Computed values

cubic tantalum trioxide (space group Pm-3m, cubic) | DFT-LDA | calculated bandgap 0.00 eV
rhombohedral calcium tin oxide (space group R-3, rhombohedral), +2.25% shear strain between [1-100] and [11-20] | BEEF-vdW | calculated bandgap 3.23 eV; vs observed: unstrained CaSnO3 (R-3): band gap 4.4 eV (powder, optical absorption)